Simulation summary

Within DFT (PBEsol), ordered PbHf<sub>0.5</sub>Ti<sub>0.5</sub>O<sub>3</sub> (No. 38) is found to have a calculated bandgap energy of 2.2 eV. Within PW91, a P<sub>Te</sub> center in ordered CdS<sub>0.5</sub>Te<sub>0.5</sub> (No. 115) (1 of 8 replaced) (remark: doubtful: it includes the strain energy of another functional's geometry) is found to have an energy of substitution of 1.4 eV. Within revPBE, a H<sub>i</sub><sup>0</sup> center in NbSiC<sub>2</sub> (No. 186) (32-atom host supercell) (remark: doubtful: the average over energy may be far from the value at the Fermi level itself, and can even change the other way) is found to have an electronic density of states near the Fermi level (within about 0.4 eV) of 0.390 states/eV per atom. rutile stannic oxide(1 0 0) surface (slab thickness = 11.9 Å) was studied in r2SCAN meta-GGA (remark: doubtful: it includes the strain energy of another functional's geometry), where its γ<sub>surf</sub> equals 1.5 J m-2. Within RPBE+D3, F substituting for O in RbAuO (I4/mmm) (25% F) is found to have a calculated largest spacing between adjacent energy levels near the Fermi level of 0.893 eV and a calculated E<sub>LUMO</sub> − E<sub>HOMO</sub> of 0.251 eV. Within HSE06@PBE, the (010) surface of Cd3ZnS2Se2 (Cm) (10.4 Å film) is found to have an EA of 4.2 eV. AlNbN<sub>2</sub>(11-20) surface (No. 166) (slab thickness = 8.6 Å) was studied in DFT (PBE), where its electron work function equals 3.6 eV. Within HSEsol, Cl substituting for O (next to 2 Zn) in Sn3ZnO4 (Pmm2) (1 in 16) is found to have a calculated largest spacing between adjacent energy levels near the Fermi level of 0.404 eV and a calculated E<sub>LUMO</sub> − E<sub>HOMO</sub> of 0.000 eV. Within DFT (PBEsol), Zr<sub>2</sub>GaSb(0 1 0) surface (No. 38) (slab thickness = 5.8 Å) is found to have a mean distance to the closest neighbouring atom of 2.752 Å, a slab thickness between the outermost nuclei of 4.264 Å and a minimum distance between any two atoms of 2.705 Å. Within DFT (PBE), a Vac<sub>Nb</sub><sup>0</sup> center in NbVO<sub>5</sub> (No. 9) (28-atom simulation cell, with respect to the elemental phases) (remark: doubtful) is found to have a ΔE<sub>f</sub> of 16.9 eV. GaAlNP(11-20) surface (No. 156) (slab thickness = 5.2 Å) was studied in HSE03, where its EA equals 3.9 eV. Within r2SCAN meta-GGA, SrRuO3 (Imma) is found to have an electronic density of states near the Fermi level (within about 0.4 eV) of 0.271 states/eV per atom, a spin polarization near E<sub>F</sub> of -83.81 % and a maximum atom-resolved spin moment of 1.120 μ_B. Experiment gives SrRuO3 (Pnma) an ordered moment of 1.4 μB (for Ru, neutron powder diffraction). Within HSE06 hybrid DFT, ordered Cd<sub>0.25</sub>Hg<sub>0.25</sub>Zn<sub>0.5</sub>Se<sub>0.5</sub>Te<sub>0.5</sub> (No. 25) is found to have a calculated bandgap energy of 1.1 eV. A F<sub>O</sub> center (next to 1 Nb and 2 V) in Nb<sub>2</sub>WVO<sub>8</sub> (No. 10) (with 6.25% fluorine) was studied in DFT-LDA (remark: doubtful: the cells may differ in a second way, such as a distortion that only some of them made, so their differences needn't come from the stated change), where its a-axis lattice constant equals 4.794 Å, its unit-cell parameter b equals 2.825 Å, its cell parameter along the c axis equals 9.580 Å, its average bond length at the dopant site (3 nearest neighbors) equals 2.169 Å and its lattice volume change on a per-atom basis equals 0.403 %. Within r2SCAN meta-GGA, KAgSb<sub>2</sub>S<sub>4</sub>(1 0 0) surface (No. 5) (slab thickness = 13.6 Å) is found to have a γ<sub>surf</sub> of 0.1 J m-2. An atomically thin sheet of ordered Hf<sub>0.5</sub>Ti<sub>0.5</sub>SSe (No. 10) (1L) was studied in DFT (PBE) (remark: doubtful), where its electronic density of states near the Fermi level (within about 0.2 eV) equals 0.112 states/eV per atom. Within DFT-LDA, Cu3Au-type Ag<sub>3</sub>Au is found to have an electronic density of states near the Fermi level (within about 0.4 eV) of 0.284 states/eV per atom. Within r2SCAN meta-GGA, SrCd<sub>2</sub>Sb<sub>2</sub>(11-20) surface (No. 164) (slab thickness = 4.7 Å) is found to have an EA of 3.0 eV. V<sub>2</sub>TaMoC<sub>4</sub>(0 1 0) surface (No. 12) (slab thickness = 4.5 Å) was studied in DFT (PBEsol), where its mean distance to the closest neighbouring atom equals 2.046 Å, its slab thickness between the outermost nuclei equals 3.074 Å and its minimum distance between any two atoms equals 1.964 Å. MgCd<sub>2</sub>S<sub>3</sub>(1 0 0) surface (No. 31) (slab thickness = 4.1 Å) was studied in HSE06@PBE, where its calculated bandgap energy equals 3.5 eV. A neutral Cu-on-W antisite in WCu (P4/mmm) (under -3% of biaxial strain in the (001) plane, 32-atom cell, W-rich) was studied in MACE-MPA-0 (machine-learned potential), where its ΔE<sub>f</sub> equals -1.0 eV. Within r²SCAN+D4, CdBe4S3Se2 (R3m) is found to have a calculated bandgap energy of 2.6 eV. Within r2SCAN meta-GGA, Ga substituting for Sn (next to 4 S and 2 Se) in Sn4S5Se3 (R3m) (25% Ga) is found to have an a-axis lattice constant of 7.231 Å, a cell parameter along the c axis of 18.83 Å, an average bond length at the dopant site (6 nearest neighbors) of 2.531 Å and a lattice volume change on a per-atom basis of -4.481 %. A V<sub>O</sub><sup>0</sup> center (next to 1 Ga and 3 In) in ordered Al<sub>0.5</sub>InGa<sub>0.5</sub>O<sub>3</sub> (No. 187) (40-atom host supercell) was studied in DFT (PBE), where its calculated largest spacing between adjacent energy levels near the Fermi level equals 0.720 eV and its calculated E<sub>LUMO</sub> − E<sub>HOMO</sub> equals 0.261 eV.